Computed values

## NiO in Fm-3m
r²SCAN+rVV10 results
formation energy: -1.21 eV/atom
expt.: formation enthalpy -239.7 kJ/mol (298 K, Kubaschewski thermochemical tables)

## In1 N4 Sb1 Zn2 in I-4, point defect O_{N}
derived from HSE06, and from a hydrogen-like model (on r²SCAN+rVV10's band mass), and from the study of a defect (r²SCAN+rVV10, against HSE06's band edges) results
formation energy of the ionised donor at the conduction-band bottom: 0.43 eV

## Ag2 Al1 In2 Li1 Mg4 S10 in C2
derived from HSE06, and from the study of doping limits (r²SCAN, against HSE06's band edges) results
span between the two doping limits: 0.82 eV

## Ni2 Rh1 Ti1 in P4/mmm
r²SCAN results
volume: 12.3 Å³/atom

## Al7 N12 Sc18 in P-62m
r²SCAN results
volume: 14.4 Å³/atom

## Ag1 K1 O14 Sc2 V4 in P2
HSE results
density: 3.57 g/cm³
energy above competing phases: 2 meV/atom

## Ba2 C1 Sn3 Th3 in P6_3/mcm
r²SCAN results
bulk modulus: 49 GPa

## Al2 As2 Sr1 in P2_1/c
r²SCAN results
net magnetic moment: 0.00 μB/atom

## BaPbAl4O2(BO3)4 in R-3
r²SCAN results
bulk modulus: 103 GPa

## Cu19O10 in P2/m
r²SCAN+U+rVV10 results
energy above competing phases: 28 meV/atom

## RuIr2O6 in P42/mnm
r²SCAN results
shear modulus: 109 GPa
Young's modulus: 290 GPa

## Ba6 Mg2 Mn1 Mo2 O18 Th1 in Immm
r²SCAN results
volume: 14.0 Å³/atom

## SrY3O5 in Cmcm
r²SCAN+rVV10 results
formation energy: -3.52 eV/atom

## O9 Si4 Sr1 in Ama2
r²SCAN results
density: 2.90 g/cm³
energy above competing phases: 43 meV/atom
cohesive energy: 6.36 eV/atom

## H1 N14 Ta14 in P-6
r²SCAN results
volume: 10.8 Å³/atom

## chalcopyrite CuGaSe2 in I-42d
r²SCAN+rVV10 results
volume: 21.6 Å³/atom
expt.: volume 21.76 Å³/atom (293 K, diffraction)